Calculated properties

| Crystal | Symmetry | Case | Theory | Result | experiment |
|---|---|---|---|---|---|
| Ni2SrO5 | C2/c, no. 15 | - | r²SCAN | net magnetic moment μ 0.00 μ_B/atom | - |
| Au2MoNb2 | I4/mmm, no. 139 | - | r²SCAN | modulus of elasticity in shear 72 GPa; modulus of elasticity in tension 194 GPa | - |
| ZnOs3Lu2 | P63/mmc, no. 194 | - | r²SCAN | formation energy per atom -0.34 eV per atom | - |
| TiCaN2 | Pmmn, no. 59 | - | PBE | formation energy per atom -1.40 eV per atom | - |
| alpha-zirconium nitride chloride | - | - | DD-r2SCANH with spin-orbit coupling | theoretical band gap Eg 3.58 eV | ZrNCl (R-3m): band gap = 2.5 eV |
| SrTeO3 (strontium tellurite) | R3c, no. 161 | - | r2SCAN+rVV10 | net magnetic moment μ 0.00 μ_B/atom | - |
| PbPtK2 | Cmcm, no. 63 | - | PBE | average volume per atom 34.4 Å³/atom | - |
| PdNiO2 | R-3m, no. 166 | - | PBEsol | average volume per atom 10.4 Å³/atom | - |
| SrSi2 (strontium disilicide) | P-3m1, no. 164 | - | r²SCAN | average volume per atom 23.4 Å³/atom | SrSi2 (P4332): volume = 23.26 Å³/atom (diffraction) |
| TiAg2BaS4 | I-42m, no. 121 | - | r²SCAN | formation energy per atom -1.26 eV per atom | - |
| RbGdSiS4 | P21 | - | r2SCAN+rVV10 | formation energy per atom -1.66 eV per atom | - |
| ordered KMg0.5Cd0.5Br3 | Pmn21, no. 31 | - | r²SCAN | net magnetic moment μ 0.00 μ_B/atom | - |
| VIBr | Pca21 | - | r²SCAN | ρ_calc 5.05 g/cc; energy relative to competing phases 113 meV per atom; crystal binding energy relative to isolated atoms 3.39 eV per atom | - |
| LuPb2TlS4 | Cmmm, no. 65 | - | r2SCAN+rVV10 | formation energy per atom -1.17 eV per atom | - |
| Nb2Hf4N5 | R-3m, no. 166 | - | r²SCAN | net magnetic moment μ 0.00 μ_B/atom | - |
| YB3C | P4/mbm, no. 127 | - | r²SCAN | average volume per atom 9.5 Å³/atom | - |
| OsFe2NaO6 | R3, no. 146 | - | r2SCAN+rVV10 | ρ_calc 6.58 g/cc; energy relative to competing phases 74 meV per atom; crystal binding energy relative to isolated atoms 5.20 eV per atom | - |
| BaZnSi | P63/mmc | - | r²SCAN | ρ_calc 4.75 g/cc; crystal binding energy relative to isolated atoms 3.19 eV per atom; electronic DOS g(EF) 0.22 per eV per atom | - |
| LaB3O6 (lanthanum metaborate) | Cc, no. 9 | - | HSE06 | theoretical direct gap Eg^dir 7.43 eV; ρ_calc 5.12 g/cc; energy relative to competing phases 72 meV per atom | LaB3O6 (monoclinic, C2/c): density = 4.18 g/cm³ (single crystal) |
| ScRbS2 | R-3m, no. 166 | start: r²SCAN | GW (G0W0 from r2SCAN) | theoretical band gap Eg 3.47 eV | - |
| ordered YSb0.5As0.5 | R-3m, no. 166 | compare: mixture | RPBE | volume V from the Hammer–Hansen–Nørskov functional (RPBE) 27.92 Å³/atom; formation energy computed using the RPBE functional -1.318 eV per atom | - |
| ordered Ba0.5Sr0.5MnAs2 | Amm2, no. 38 | - | r²SCAN | average volume per atom 25.0 Å³/atom | - |
| CsCuNiF6 | Imma | - | r2SCAN+U | formation energy per atom -2.29 eV per atom | - |
| BeNaSb | P63/mmc, no. 194 | - | r²SCAN | theoretical band gap Eg 1.22 eV | - |
| FeK2O3 | Cmcm, no. 63 | - | r2SCAN+U | theoretical direct gap Eg^dir 0.59 eV | - |
| FeMnNaF7 | Cc, no. 9 | - | r2SCAN+U | theoretical band gap Eg 2.03 eV | - |
| MnLu2Se4 spinel | - | - | r²SCAN | net magnetic moment μ 0.00 μ_B/atom | - |
| VCr3S6 | R3, no. 146 | - | r²SCAN | net magnetic moment μ 1.10 μ_B/atom | V0.25Cr0.75S1.5 (alloy, R-3): saturation moment per atom = 0.092 μB (5 K, SQUID) |
| ScKBr4 | P2/c, no. 13 | - | r²SCAN | ρ_calc 3.20 g/cc; energy relative to competing phases 35 meV per atom; crystal binding energy relative to isolated atoms 3.66 eV per atom | - |
| Ba2PtH6 | I4/mmm | - | HSE06 | net magnetic moment μ 0.00 μ_B/atom | - |
| Ta2ThMnO6 | Imm2, no. 44 | - | r2SCAN+U | ρ_calc 9.60 g/cc; energy relative to competing phases 104 meV per atom | - |
| KCuRu2O6 | C2/m | - | r2SCAN+rVV10 | net magnetic moment μ 0.00 μ_B/atom | - |